Calculated properties

Ti6ZnTe2 (P-62m), neutral Zn-on-Ti antisite (11-fold site), 27-atom cell, from the pure elements / DFT-r2SCAN / formation energy 1.38 eV
BaPt$_2$Sb$_2$ (C2/m) / DFT-HSE06 / density of states within about 0.4 eV of the Fermi level 0.427 states/eV per atom
cesium arsenide (P6$_3$cm), neutral missing Cs atom (next to 4 As and 8 Cs), Cs-rich environment, 24 atoms per supercell / PET-OMat-S (machine-learned potential) / formation energy 0.37 eV
BaEu$_2$NiO$_5$ (Immm) / DFT-PBEsol / density of states within about 0.2 eV of the Fermi level 1.673 states/eV per atom / spin polarisation near the Fermi level 94.45 % / largest spin moment on one atom 6.216 μB
Ba3FeN3 (P63/m), P substituting for N, 1 in 12 / BLYP (remark: doubtful: it includes the strain energy of another functional's geometry) / substitution energy 0.40 eV
CuP$_2$Zr (1 0 0) surface (P4/nmm), 7.1 Å thin film / DFT-PBEsol / surface energy 1.59 J/m²
ordered RuGe$_{0.125}$Si$_{0.875}$ (P4/mmm) / DFT-PBEsol / density of states within about 0.4 eV of the Fermi level 0.171 states/eV per atom / shear modulus (Hill average) 110.4 GPa / Young's modulus (Hill average) 291.4 GPa / elastic constant C11 408.0 GPa / elastic constant C12 253.1 GPa / elastic constant C13 149.4 GPa
Ni$_7$Pt$_5$ (0 0 1) surface (C2/m), 16.4 Å thin film / DFT-r2SCAN / density of states within about 0.2 eV of the Fermi level 0.941 states/eV per atom / spin polarisation near the Fermi level -62.36 % / largest spin moment on one atom 1.087 μB
YInO3 (P63cm), W substituting for In, 1 in 6 / DFT-r2SCAN / calculated widest gap near the Fermi level 1.436 eV / calculated gap between filled and empty levels 0.193 eV; vs experimental value: undoped YInO3 (P63cm): band gap = 3.8 eV (powder, diffuse reflectance edge)
F$_6$MoNa (0 0 1) surface (Fm$\bar{3}$m), 4.2 Å thin film / SCAN+rVV10 / largest spin moment on one atom 0.846 μB
AsPSb$_4$ (Cm) / rev-vdW-DF2 / volume 28.2 Å³ per atom
Be3N2, (10-10) film, about 7 Å thick / DFT-HSE06 / calculated smallest direct gap 3.956 eV
lithium hexachloroiridate(IV) (R$\bar{3}$), atomically thin sheet, 1 monolayer / DFT-HSE06 (remark: doubtful) / electron affinity 6.80 eV
AgAu$_2$RhSc$_4$ (11$\bar{2}$0) surface (R$\bar{3}$m), 9.4 Å thin film / HSE03 / work function 3.52 eV
Ni3In (Pm-3m) / DFT-r2SCAN / magnetic moment 0.23 μB per atom
MgNi$_4$Sc (F$\bar{4}$3m), Ni-site Co, sublattice concentration 1/16 / DFT-PBEsol / density of states within about 0.4 eV of the Fermi level 0.864 states/eV per atom / spin polarisation near the Fermi level -7.22 % / net spin moment of the cell 1.218 μB / largest spin moment on one atom 0.687 μB
AuCoNa$_2$O$_4$ (Amm2), O-site N (5-fold site), sublattice concentration 1/16 / DFT-HSE06 (remark: not the ground state) / lattice constant a 5.646 Å / lattice constant b 3.681 Å / lattice constant c 11.12 Å / mean distance from the doped site to its 2 nearest neighbours 1.889 Å / change in volume per atom 0.576 %
C$_4$SiTa$_2$Ti (11$\bar{2}$0) surface (P3m1), 6.5 Å thin film / DFT-PBEsol / density of states within about 0.2 eV of the Fermi level 0.398 states/eV per atom
As$_2$CuNiSr$_2$ (P$\bar{6}$m2), neutral missing As atom (next to 3 Ni), 24-atom host supercell / DFT-r2SCAN / mean outward shift of the defect site's first shell of neighbours 0.314 Å / largest shift of a host atom 0.314 Å
BaCd$_2$Li$_2$Si$_2$ (C2/m) / OFR2 / density of states within about 0.4 eV of the Fermi level 0.240 states/eV per atom
HfN$_6$NbTi$_4$ (P4mm), neutral Nb antisite on the Ti site (site 1 of 4), 48-atom host supercell / HISS / density of states within about 0.4 eV of the Fermi level 0.309 states/eV per atom
ZrTi3Mn2 (P4/mmm) / DFT-HSE06 / bulk modulus 142 GPa
alpha-C$_2$SiTi$_3$, Si-site Nb, sublattice concentration 1/8 / r2SCAN+D3(BJ) / density of states within about 0.4 eV of the Fermi level 0.340 states/eV per atom
As$_5$La (P2$_1$/m), As-site Pb (5-fold site), sublattice concentration 1/30 / DFT (LDA) / calculated gap between filled and empty levels 0.000 eV